{"formula": "CsRbV2N4", "sg": "F-43m", "xc": "SCAN", "V/N [Å^3/atom]": 17.8}
{"formula": "ordered In0.8Al0.2P0.2Sb0.8", "sg": "R3m, no. 160", "xc": "DFT-r2SCAN", "V/N [Å^3/atom]": 32.1}
{"formula": "Co4Ni4AsP3", "sg": "I4mm", "xc": "DFT-HSE06", "V/N [Å^3/atom]": 11.1}
{"formula": "Cd3HgZn2Se6", "sg": "P1, no. 1", "xc": "DFT-r2SCAN", "V/N [Å^3/atom]": 26.7}
{"formula": "MgGe4Se5", "sg": "C2/m, no. 12", "xc": "SevenNet-l3i5 (machine-learned potential)", "V/N [Å^3/atom]": 22.8}
{"formula": "AlSb2O4Br", "sg": "P4/mmm, no. 123", "xc": "DFT (LDA)", "V/N [Å^3/atom]": 13.8}
{"formula": "CsKNaSb", "sg": "P-3m1, no. 164", "xc": "DFT-r2SCAN", "V/N [Å^3/atom]": 41.8}
{"formula": "Ge6SiC", "sg": "P3m1, no. 156", "xc": "GFN1-xTB (tight binding)", "V/N [Å^3/atom]": 21.2}
{"formula": "L10 ZnPt", "sg": "P4/mmm, no. 123", "experiment": "volume 14.40 Å³/atom (diffraction)", "xc": "DFT-r2SCAN", "V/N [Å^3/atom]": 14.1}
{"formula": "La2GaNiB2N2", "sg": "P-4m2", "xc": "SevenNet-0 (machine-learned potential)", "V/N [Å^3/atom]": 13.4}
{"formula": "Hf2TiN2", "sg": "R-3m, no. 166", "xc": "HSE12", "V/N [Å^3/atom]": 12.9}
{"formula": "Zr2VFe3", "sg": "R-3m, no. 166", "case": "under 8 GPa pressure", "xc": "DFT-PBEsol", "V/N [Å^3/atom]": 13.4}
{"formula": "Co2Zn2Ge", "sg": "P-3m1", "xc": "DFT-r2SCAN", "V/N [Å^3/atom]": 13.3}
{"formula": "RuTeSe", "sg": "Pmn2_1, no. 31", "xc": "DFT-r2SCAN", "V/N [Å^3/atom]": 20.8}
{"formula": "ordered Mg0.4Cd0.6S0.4Se0.6", "sg": "R3m, no. 160", "xc": "DFT-PBEsol", "V/N [Å^3/atom]": 25.9}
{"formula": "InAl2N3", "sg": "P-3m1, no. 164", "case": "+3% axial strain in the [1-100] direction", "xc": "DFT-r2SCAN", "V/N [Å^3/atom]": 9.9}
{"formula": "B1 scandium nitride", "experiment": "volume 10.94 Å³/atom (diffraction)", "xc": "DFT-r2SCAN", "V/N [Å^3/atom]": 11.5}
{"formula": "Ga3BP4", "sg": "Amm2", "xc": "DFT-PBEsol", "V/N [Å^3/atom]": 17.8}
{"formula": "Ta2TiN3", "sg": "Amm2, no. 38", "xc": "DFT-PBEsol", "V/N [Å^3/atom]": 10.3}
{"formula": "Na3Sr2CaAsSb2", "sg": "Amm2, no. 38", "xc": "r2SCAN+SOC", "V/N [Å^3/atom]": 29.4}
{"formula": "ZnHfO3", "sg": "Amm2, no. 38", "xc": "DFT-HSE06", "V/N [Å^3/atom]": 17.1}
{"formula": "Ti2MoC2Si", "sg": "P-6m2, no. 187", "xc": "DFT-HSE06", "V/N [Å^3/atom]": 11.7}
{"formula": "ordered Ta1.5Nb1.5C2", "sg": "Amm2, no. 38", "xc": "PET-OMat-S (machine-learned potential)", "V/N [Å^3/atom]": 12.3}
{"formula": "In3Ga3S3Te2Se", "sg": "P31m, no. 157", "xc": "SevenNet-0+D3(BJ) (machine-learned potential)", "V/N [Å^3/atom]": 26.4}
{"formula": "ZrNiCu4", "sg": "F-43m, no. 216", "xc": "AM05", "V/N [Å^3/atom]": 12.8}
{"formula": "CaRhO6I", "sg": "P312, no. 149", "xc": "SevenNet-0 (machine-learned potential)", "V/N [Å^3/atom]": 13.5}
{"formula": "Hg2SnPbP4", "sg": "I-4, no. 82", "xc": "DFT-HSE06", "V/N [Å^3/atom]": 26.1}
{"formula": "MgC2", "sg": "P42/mnm", "xc": "MACE-MPA-0 (machine-learned potential)", "V/N [Å^3/atom]": 12.8}
{"formula": "hexagonal niobium diboride", "xc": "PET-OMAD-S (machine-learned potential)", "V/N [Å^3/atom]": 9.1}
{"formula": "chalcopyrite silver gallium telluride", "experiment": "volume 29.51 Å³/atom (diffraction)", "xc": "DFT-r2SCAN", "V/N [Å^3/atom]": 30.7}
{"formula": "InPbTe", "sg": "R-3m", "xc": "DFT (LDA)", "V/N [Å^3/atom]": 35.5}
{"formula": "Ba3Y4O9", "sg": "R3, no. 146", "xc": "DFT-PBEsol", "V/N [Å^3/atom]": 16.7}